Simulation summary

Measurements on SiP2O7 (P21/c) find a volume of 11.01 Å³/atom (diffraction). At the r2SCAN level, SiP$_2$O$_7$ in P6$_3$/m, hexagonal shows an average volume per atom of 11.6 Å3/atom.
At the r2SCAN level, the (100) surface of Ti3Si2 in P4/mbm shows an electron work function of 3.89 eV.
At the r2SCAN level, Ag$_2$HgGeTe$_2$S$_2$ in C2, monoclinic shows a clamped-ion permittivity ε$_∞$ computed with the r2SCAN functional of 10.48.
At the r2SCAN level, a Ni$_2$Co$_3$O$_8$(100) slab in C2/m, monoclinic shows an electron work function of 5.63 eV.
At the r2SCAN level, Cr3Si-type Mo$_3$Sn shows a bulk modulus of 231 GPa.
At the r2SCAN+D4 level, YSb$_{24}$As$_7$S$_{48}$ in Cm, monoclinic (NSP calculation) shows an average volume per atom of 24.4 Å3/atom.
According to r2SCAN, a D019 WIr$_3$(10$\bar{1}$3) slab in P6$_3$/mmc, hexagonal has an electron work function of 4.93 eV.
At the r2SCAN+U level, CuFeO(PO$_4$) in Pnma, orthorhombic shows a bulk modulus of 153 GPa.